DFT results

We ran GFN1-xTB (tight binding) on tin germanide (SnGe) (#186) (uniaxially strained by +1.2% along [0001]) (remark: without LO-TO splitting) and found that its top zone-centre optical mode is 234 cm-1.
When the Pt-Ag-Cu compound PtAgCu$_{2}$ (#166) is calculated with PET-OMat-S (machine-learned potential) (remark: without LO-TO splitting), the top zone-centre optical mode is 218 cm-1.
When TlAlSSe (R3m) (+2.25% biaxial strain in the (0001) plane, other dimensions held) is calculated with PET-OMat-S (machine-learned potential) (remark: without LO-TO splitting), the top zone-centre optical mode is 331 cm-1.
When trigonal Te (P3121) (+2% uniaxial strain along [11-20]) is calculated with PBE+D3(BJ) (remark: without LO-TO splitting), the top zone-centre optical mode is 128 cm-1. Experimentally, unstrained Te (hexagonal (trigonal) tellurium, P3121) has a highest zone-centre phonon of 141.1 cm⁻¹ (Raman).
We ran PBE+D3(BJ) on cubic Li$_{3}$Bi (under biaxial strain of +1.2% in the (001) plane) (remark: without LO-TO splitting) and found that its top zone-centre optical mode is 342 cm-1.
When L12 PdAu3 (Pm-3m) (+1.5% uniaxial strain along [001]) is calculated with DFT (PBEsol) (remark: without LO-TO splitting), the top zone-centre optical mode is 174 cm-1.
When a sheet of TiSiTe (on the lattice of ZrSiTe) is calculated with DFT (PBEsol) (remark: without LO-TO splitting), the top zone-centre optical mode is 341 cm-1.
We ran DFT (PBEsol) on GeSi$_{3}$O$_{8}$ (#12) (under biaxial strain of +1% in the (100) plane) (remark: without LO-TO splitting) and found that its top zone-centre optical mode is 886 cm-1.
We ran PET-OMat-S (machine-learned potential) on an ultrathin sheet of MoSeTe (remark: without LO-TO splitting) and found that its top zone-centre optical mode is 317 cm-1.
We ran DFT (r2SCAN) on lead gallium niobium oxide (Pb$_{2}$GaNbO$_{6}$) (#38) (remark: without LO-TO splitting) and found that its top zone-centre optical mode is 705 cm-1.
When the Ta-Mg compound TaMg (#221) is calculated with EAM (force field) (remark: without LO-TO splitting), the top zone-centre optical mode is 319 cm-1.
When FeNi (Pm-3m) is calculated with DFT (PBEsol) (remark: without LO-TO splitting), the top zone-centre optical mode is 215 cm-1.